Within PBEsol+DMFT, Rb2NbBr2I4 [C2/m] (uniaxially strained by +1% along [100]) is found to have a calculated E_gap of 0.0 eV.
Within HSEsol, Ag3SbO4 [C2/c] is found to have a calculated E_gap of 0.7 eV.
Al3B4N7 [R3m] (uniaxial strain ∥ [11-20]: +1%, transverse dimensions constant) was studied in DFT (r2SCAN), where its direction-averaged hole mass mh (harmonic mean) equals 0.855 m₀, its strain energy equals 1.027 meV/atom and its axial stress under uniaxial loading (tensile positive) equals 4.692 GPa.
AlMnNi2C [P4/mmm] was studied in DFT (PBEsol), where its bulk modulus B equals 235 GPa.
W2Pb2S5Se3 [P3m1] (P = 1 GPa) was studied in hybrid DFT (HSE06), where its calculated E_gap equals 0.0 eV.
Co3Pt3Cu [Cm] was studied in EAM (force field), where its bulk modulus B equals 210 GPa.
NaYIn2I6 [R3] was studied in hybrid DFT (HSE06), where its average volume per atom equals 44 Å^3/atom.
Experimentally, unstrained NbN (Fm-3m) has a shear modulus of 165 GPa (Voigt average of elastic constants measured by neutron scattering), a C11 of 608 GPa (295 K, neutron scattering), a C12 of 134 GPa (295 K, neutron scattering) and a C44 of 117 GPa (295 K, neutron scattering). Experimentally, unstrained NbN (cubic, Fm-3m) has a Young's modulus of 360 GPa (298 K). NbN [Fm-3m] (keeping the HfN lattice) was studied in DFT (r2SCAN), where its mean magnitude of the group velocity on the Fermi surface equals 8.165 10⁵ m/s, its isotropic shear modulus μ (Hill approximation) equals 99.77 GPa, its VRH Young's modulus equals 261.3 GPa, its elastic stiffness c11 equals 458.0 GPa, its elastic stiffness c12 equals 113.7 GPa and its elastic stiffness c44 equals 68.11 GPa.
Within revTPSS, CrP [I41md] (keeping the VP lattice) is found to have an electronic DOS in a window of about ±0.2 eV centered on the Fermi energy of 0.716 states/eV per atom, a mean magnitude of the group velocity on the Fermi surface of 2.349 10⁵ m/s and a maximum local spin moment of 0.749 μB.
NiAs-type TiTe was studied in DFT (r2SCAN), where its electronic DOS in a window of about ±0.2 eV centered on the Fermi energy equals 0.751 states/eV per atom and its mean magnitude of the group velocity on the Fermi surface equals 2.107 10⁵ m/s.
Within DFT (PBEsol), Fe2PtPd4Ni5 [Pm] (+2.25% equibiaxial strain in (001)) is found to have an average volume per atom of 13 Å^3/atom.
Ir3Se2Te4 [C2/m] was studied in hybrid DFT (HSE06) (remark: doubtful: it includes the strain energy of another functional's geometry), where its E_f equals -0.5 eV atom⁻¹.
Within DFT (r2SCAN), Fr4Mg2Se3O [Cm] is found to have an average volume per atom of 36 Å^3/atom.
Within vdW-DF-C09, Sr4AuZn3 [Pmm2] (-2% equibiaxial strain in (001)) (remark: doubtful) is found to have a strain energy of 4.143 meV/atom.
Mg2C3 [Pnnm] was studied in r2SCAN+rVV10, where its optical absorption threshold at 10 per micron equals 3.264 eV, its optical reflectivity at a wavelength of 589 nm equals 20.74 %, its real part of the complex refractive index at 589 nm equals 2.673, its k at 589 nm equals 0.000, its real part of the complex refractive index at 193 nm equals 1.223 and its k at 193 nm equals 0.884.
Sr2TaNbN2O4 [P4bm] was studied in DFT (PBEsol), where its direction-averaged hole mass mh (harmonic mean) equals 0.500 m₀ and its energy relative to the I4 ordering equals -0.094 meV/atom.